Formula & Space group & System & Theory & Result & experiment \\
\hline
CoY3O6 & Cmc21, orthorhombic & - & r2SCAN+U & K0 142 GPa & - \\
nickeline (NiAs) & P63/mmc & (11-24) surface, no spin & DFT-PBEsol & surface energy per unit area 1.13 J m⁻² & - \\
Mg2TeO5 & C2/c, monoclinic & - & hybrid DFT (HSE06) & volume per atom 11.1 Å^3/atom & - \\
CaNi4Sb2 & I4/mcm & - & DFT (r2SCAN) & volumetric mass density 7.60 g cm⁻³; formation energy with respect to competing phases 15 meV/atom; E_coh 4.06 eV per atom; DOS at EF 0.57 per eV per atom & - \\
B2 RuTi(221) surface & Pm-3m, cubic & - & DFT (r2SCAN) & workfunction 3.94 eV & - \\
Fe2Ir & I4/mmm & - & DFT (r2SCAN) & K0 221 GPa & - \\
Zr2TaN3 & I4/mmm & - & DFT (r2SCAN) & volumetric mass density 9.72 g cm⁻³; E_coh 7.20 eV per atom; DOS at EF 0.348 per eV per atom & - \\
Ba3BO3As & P63/mmc, hexagonal & - & DFT (r2SCAN) & volume per atom 23.1 Å^3/atom & volume = 22.50 Å³/atom (diffraction) \\
SrBi2 & Cmcm & - & r2SCAN+rVV10 & average energy of a set of vacancies 0.74 eV & - \\
Sm10Te19 & P42/n, tetragonal & - & r2SCAN+rVV10 & volume per atom 30.3 Å^3/atom & - \\
La2O2Te & I4/mmm & (103) surface & HSE06, as a correction to r2SCAN+rVV10 & HSE06 ionization potential 4.52 eV; E_vac − EC (HSE06) 1.63 eV & - \\
Bi12CoTa3O28 & P1 & - & DFT (r2SCAN) & K0 102 GPa & - \\